Computed values

Formula; Space group; Case; Theory; Result; measured
Cd2NiY3; P-3m1; -; TM; N(E) within ~0.2 eV of E_F 0.692 states/eV per atom; -
Co2Al3; I4/mmm; at 3 GPa; r²SCAN; "N(E) within ~0.2 eV of E_F 0.265 states/eV per atom; spin polarization around the Fermi energy 57.41 %; maximum local spin moment 0.725 μ_B"; -
Pd3SeS5; R3; +2% biaxial strain in the (0001) plane; r²SCAN; N(E) within ~0.2 eV of E_F 0.314 states/eV per atom; -
RhBaO3; P63/mmc; -; WC; N(E) within ~0.2 eV of E_F 0.555 states/eV per atom; -
AlB2-type CrB2; -; -; PBEsol+SOC; "N(E) within ~0.2 eV of E_F 0.860 states/eV per atom; maximum local spin moment 0.557 μ_B; largest orbital moment magnitude on any atom 0.014 μ_B"; ordered moment 0.5 μB (hexagonal C32 (AlB2-type), single crystal, for Cr, neutron scattering)
CrTiP; P-62m; +1.6% biaxial strain in the (0001) plane; LAK; N(E) within ~0.2 eV of E_F 0.487 states/eV per atom; -
Ni3Hf2Si4; P-3m1; -; OFR2; N(E) within ~0.2 eV of E_F 0.350 states/eV per atom; -
CoRu2Ta; Pmm2; -; optB88-vdW; N(E) within ~0.2 eV of E_F 1.113 states/eV per atom; -